Computed values

PET-OMat-S (machine-learned potential) predicts that CoPd2 intermetallic [Pnma] has a volume of 14 Å³/atom.
HSE06 hybrid DFT gives ordered Sc2Te0.5Se2.5 [C2] a volume of 25 Å³/atom.
r2SCAN meta-GGA gives ordered Mn2HgSe0.5Te2.5 [Cm] a volume of 32 Å³/atom.
PET-OMat-S (machine-learned potential) gives Hg5ZnS2Te4 [P3m1] (+1% uniaxial strain along [1-100]) a volume of 32 Å³/atom.
DFT (PBEsol) predicts that V4Ru8Ga3Si (vanadium ruthenium gallium silicide) [Pmmm] (-2% strain applied along the [010] axis) has a volume of 13 Å³/atom.
DFT-LDA predicts that HfIrFeB2 [I-4m2] has a volume of 11 Å³/atom.
r2SCAN meta-GGA predicts that AgBa2SbO6 [I4/m] (-2.4% strain applied along the [001] axis) has a volume of 14 Å³/atom.
DFT-LDA predicts that zinc-blende GaN [F-43m] (+0.8% uniaxial strain along [110]) has a volume of 12 Å³/atom. Experimentally, unstrained GaN (P63mc) has a volume of 11.52 Å³/atom (diffraction).